Calculations on LiH₃SO (C2/m) with rVV10 yield a volume of 11.6 Å³ per atom.
With vdW-DF-cx, we obtain for ZnHg₂Cd₂S₅ (I4̄m2) ((001) in-plane biaxial strain of -1.5%) a volume of 24.2 Å³ per atom.
Calculations on AlTiSc₂ (Fm3̄m) with PET-OMat-S (machine-learned potential) yield a volume of 20.3 Å³ per atom.
With PET-OMat-S (machine-learned potential), we obtain for CdNbCu4 (F-43m) a volume of 14.1 Å³ per atom.
Calculations on Cu₂PdZn (P4/mmm) with SOGGA yield a volume of 12.5 Å³ per atom.
Calculations on LuCsO₂ (R3̄m) with SG4 yield a volume of 17.4 Å³ per atom.
Calculations on ScCaLiF₆ (P3) with DFT (PBEsol) yield a volume of 10.5 Å³ per atom.
With DFT (PBEsol), we obtain for Mg₃ZnSr₃Si₂ (P6̄2m) a volume of 25.3 Å³ per atom.
Calculations on BiAu₂In (Pm) (under 4 GPa pressure) with MACE-MPA-0 (machine-learned potential) (remark: doubtful: it relaxed to a cell whose proportions differ from the given one's by over 8%) yield a volume of 22.4 Å³ per atom.
Calculations on TiYSi (P4/nmm) with PET-OMat-S (machine-learned potential) yield a volume of 20.6 Å³ per atom.
With DFT (LDA), we obtain for Al₂NP (P3m1) a volume of 14.6 Å³ per atom.
Calculations on ZnMgTi₂Lu₄N₂ (I4/mmm) with r²SCAN+rVV10 yield a volume of 17.9 Å³ per atom.
Calculations on WSrO₄ (Cmc2₁) with PET-OMAD-S (machine-learned potential) yield a volume of 13.4 Å³ per atom.
With DFT (PBEsol), we obtain for LuAuO2 (P63/mmc) a volume of 15.4 Å³ per atom.
With DFT (PBEsol), we obtain for RhKTe₂ (P3̄m1) a volume of 27.5 Å³ per atom.
With DFT (LDA), we obtain for fluorite-type CrO₂ a volume of 8.2 Å³ per atom. In the lab, CrO2 (P42/mnm) shows a volume of 9.50 Å³/atom (diffraction).